tetragonal TbFe2Si2 (#139) by r²SCAN → energy of formation -0.6 eV per atom
Y4Zr3O12 (P-1) by r2SCAN+rVV10 → energy of formation -3.9 eV per atom
orthorhombic Gd2Ru5B4 (#69) by r²SCAN → energy of formation -0.5 eV per atom
cubic LaPd3B (#221) by r2SCAN+rVV10 → energy of formation -0.6 eV per atom
gamma-Ni31Si12 by r²SCAN → energy of formation -0.5 eV per atom [experiment: formation enthalpy -1850 kJ/mol]
tetragonal Cs2SnF4 (#107) by r2SCAN+rVV10 → energy of formation -2.7 eV per atom
MgHf2ZrN4 (I4/mmm) by r²SCAN → energy of formation -1.8 eV per atom
trigonal LiTiON (#164) by r2SCAN+rVV10 → energy of formation -2.0 eV per atom
monoclinic Ra2LaTaO6 (#12) by r²SCAN → energy of formation -3.3 eV per atom
tetragonal ThRhP (#109) by r²SCAN → energy of formation -1.4 eV per atom
hexagonal RaAuSb (#194) by r2SCAN+rVV10 → energy of formation -1.0 eV per atom
monoclinic PdTaNbS6 (#8) by r2SCAN+rVV10 → energy of formation -1.0 eV per atom
ErAuH (R-3m) by r²SCAN → energy of formation -0.7 eV per atom
orthorhombic Gd3Rh4As4 (#47) by r²SCAN → energy of formation -1.1 eV per atom
rhombohedral RbScO2 (#166) by r²SCAN → energy of formation -2.9 eV per atom
BaSiP2 (I-42d) by r²SCAN → energy of formation -0.8 eV per atom
monoclinic phosphorus oxynitride (PON) (#15) by r²SCAN → energy of formation -1.2 eV per atom [experiment: PON (alloy, I-42d): formation enthalpy -371.7 kJ/mol (298 K, high-temperature solution calorimetry in sodium molybdate melt)]
orthorhombic Th3CN2 (#71) by GGA-PBE → energy of formation -1.1 eV per atom
Ba3Gd2Lu2O9 (R3) by r²SCAN → energy of formation -3.4 eV per atom
KW4P5 (P63/mmc) by GGA-PBE → energy of formation -0.4 eV per atom
trigonal Lu2HfO4I2 (#164) by r2SCAN+D4 → energy of formation -3.1 eV per atom
monoclinic Cu4HgCdS4 (#5) by r²SCAN → energy of formation -0.3 eV per atom
orthorhombic CaZnGa2O5 (#63) by r²SCAN → energy of formation -2.2 eV per atom
rhombohedral InHf2Te4 (#160) by r2SCAN+rVV10 → energy of formation -0.8 eV per atom